Simulation summary

rock salt strontium sulfide, (110) face, t_film = 4.2 Å / r2SCAN / surface energy γ: 0.78 J m⁻²
ordered HgS0.5Se0.5 [#156], Cl_Se defect (site 2 of 3), 1/9 substitution / PET-OMat-S (machine-learned potential) / ΔE_sub: -0.83 eV
bcc Fe [Im-3m], (110) surface, 8.0 Å film / MEAM (force field) / surface energy γ: 2.35 J m⁻² [experiment: Fe (δ, Im-3m): mean surface energy 2.22 J/m² (high temperature, near melting point)]
platinum disulfide [#164], nanosheet, 2 monolayers / PBE+D3(BJ) / CBM depth below vacuum: 4.78 eV
Co3Ni3Cd2N2 [#47], O_N defect (next to 4 Co and 2 Ni), 12.5% O doping / PBEsol / cell parameter a: 3.736 Å / b-axis length: 3.798 Å / cell length c: 7.714 Å / average of the 6 shortest interatomic distances from the doping site: 1.947 Å / relative change in volume per atom: 0.503 %
InSe [R3m], sheet, 1 layer / PBEsol+D3 / hole eff. mass (directional harmonic avg.): 3.751 mₑ
marcasite-type ruthenium diantimonide, (100) face, t_film = 15.0 Å / PBE / work function Φ: 4.54 eV
Li4Cd2SiGeO8 [#5] / revTPSS (remark: doubtful: it includes the strain energy of another functional's geometry) / mixing energy relative to Li2CdGeO4 and Li2CdSiO4 in the C2221 structure: 1.064 meV atom⁻¹
MoSeTe [#62], nanosheet, 3 monolayers / rVV10 / theoretical direct band gap: 1.039 eV
MnFeP2Te6 [#146], nanosheet, 1-layer-thick film / LDA (remark: doubtful) / density of states at the Fermi energy: 0.764 states/eV per atom / spin polarization near EF: -25.56 % / largest atomic spin magnetic moment: 2.840 μ_B
ZrAlN2 [#164], (10-10) face, t_film = 7.8 Å / PBE / work function Φ: 3.87 eV
Hf5Si3 [#193], H_i⁰ defect, periodic cell with 32 atoms / PBE / N(E) within ~0.4 eV of EF: 0.532 states/eV per atom
Zr4CoAu [#97], Co_Au⁰ defect, 24-atom supercell, referenced to the pure elements / PBE / ΔEf: 0.16 eV
Ta3Nb3P4N2 [#5] / PET-OMAD-S (machine-learned potential) / formation enthalpy: -0.90 eV atom⁻¹
ordered W0.5Mo0.5Se2 [#51], nanosheet, 4 monolayers / HSE06@PBE / theoretical direct band gap: 1.621 eV [experiment: bulk W0.5Mo0.5Se2 (alloy, P63/mmc): smallest direct gap 1.6 eV (80 K, reflectance)]
RhCo [#166] / PBE / magnetization M: 1.17 Bohr magnetons per atom